Experiment gives NaFeAs (P4/nmm) a work function of 2.45 eV (on the (001) face, by laser photoemission, on a cleaved crystal). With DFT (PBEsol), we obtain for tetragonal NaFeAs (100) [P4/nmm, No. 129] (7.7 Å slab) (remark: doubtful) a work function of 3.2 eV.

Calculations on CsCl-type RuTi (110) (8.6 Å slab) with r2SCAN meta-GGA yield a work function of 4.6 eV.

With PW91, we obtain for a thin film exposing the (001) face of NbC (thickness ≈ 9 Å) a work function of 3.6 eV.

With DFT (PBE), we obtain for the (001) surface of Sr2CuO3 [Immm] (12.7 Å film) a work function of 2.2 eV.

With rev-vdW-DF2, we obtain for a 2D sheet of 1T-TiSe2 (2L) a work function of 5.5 eV.

Calculations on a (100) film of Pd2PtCo3O6 (about 13 Å thick (on the ordered crystal's own axes), with Se for the outermost O) with PBE+U yield a work function of 4.9 eV.

In the lab, ZrN (Fm-3m) shows a work function of 3.9 eV. Calculations on hexagonal ZrN (10-10) [P63/mmc, No. 194] (11.0 Å slab) with DFT (PBEsol) yield a work function of 3.4 eV.

With RPBE, we obtain for rhombohedral CoZnAsBr (11-20) [R3m, No. 160] (3.5 Å slab) a work function of 4.4 eV.

With rev-vdW-DF2, we obtain for epsilon-FeSi (001) (8.8 Å slab) (remark: doubtful) a work function of 4.8 eV.

Calculations on tetragonal CaCu2Si2 (100) [I4/mmm, No. 139] (6.1 Å slab) with DFT-LDA yield a work function of 4.3 eV.

With r2SCAN meta-GGA, we obtain for gamma-TiAl (101) [P4/mmm, No. 123] (11.5 Å slab) a work function of 4.3 eV.

With DFT (PBE), we obtain for MnP-type NiGe (100) (5.4 Å slab) a work function of 4.4 eV.

With DFT-LDA, we obtain for a thin film exposing the (001) face of CuNi3Sn2 (~13 Å slab cut parallel to {001} of the tetragonal parent structure, with Al occupying the outermost Sn sites) a work function of 4.4 eV.

Calculations on the (100) surface of η2-AlCu [C2/m] (10.9 Å film) with revPBE yield a work function of 4.0 eV.

With DFT (PBE), we obtain for a 2D sheet of ordered MoReSe0.5S3.5 (remark: doubtful) a work function of 4.4 eV.

With r2SCAN meta-GGA, we obtain for rhombohedral AlTaCSi (11-20) [R3m, No. 160] (7.6 Å slab) a work function of 4.1 eV.

With DFT (PBE), we obtain for L12 AlFe3 (111) (8.3 Å slab) a work function of 4.8 eV.

With DFT (PBEsol), we obtain for orthorhombic NbIrSi (001) [Pnma, No. 62] (3.6 Å slab) a work function of 4.3 eV.

With DFT (PBEsol), we obtain for a thin film exposing the (001) face of CoNiGeSi (with a thickness of about 9 Å, orientation given in the ordered crystal's own axes) a work function of 4.5 eV.

Calculations on a 2D sheet of C with DFT (PBE) (remark: doubtful) yield a work function of 4.2 eV.

Calculations on tetragonal Ir2Cu (101) [I4/mcm, No. 140] (5.3 Å slab) with PW91 yield a work function of 5.1 eV.

Experiment gives NbSe2 (P63/mmc) a work function of 5.9 eV. Calculations on a 2D sheet of 4H-NbSe2 (3L) with DFT-LDA yield a work function of 5.8 eV.

Calculations on a (010) slab of nisbite (NiSb2) (15.9 Å slab) with DFT (PBEsol) yield a work function of 4.5 eV.

With DFT-LDA, we obtain for a 2D sheet of trigonal Ge2P2Te [P-3m1, No. 164] (2L) a work function of 5.3 eV.

Experiment gives the (111) surface of Au (Fm-3m) a work function of 5.5 eV ((111) face, two-photon photoemission). With r2SCAN meta-GGA, we obtain for cubic Au (111) [Fm-3m, No. 225] (9.4 Å slab) a work function of 5.2 eV.

Calculations on Pt2Mo-type VNi2 (100) (6.2 Å slab) with DFT (PBEsol) yield a work function of 4.5 eV.

With DFT (PBE), we obtain for the (100) surface of NbNiAl2 [I-4m2] (3.8 Å film) a work function of 3.9 eV.

With DFT (PBEsol), we obtain for hexagonal Ti2InC (11-20) [P63/mmc, No. 194] (7.8 Å slab) a work function of 3.4 eV.

In the lab, TaN (phase not stated) shows a work function of 4.3 eV (film, approximate, gate metal). Calculations on epsilon-TaN (10-10) [P-62m, No. 189] (10.6 Å slab) with r2SCAN meta-GGA yield a work function of 3.7 eV.

Calculations on a thin film exposing the (100) face of TaW (approximately 8 Å thick, with Ti on the outermost Ta sites) with DFT (PBE) yield a work function of 3.7 eV.

Calculations on a thin film exposing the (111) face of La3Mg (thickness ≈ 12 Å) with DFT (PBE) yield a work function of 3.1 eV.

Calculations on a (100) film of CoFe (about 8 Å thick, with Ru for the outermost Fe) with DFT (PBE) yield a work function of 4.3 eV.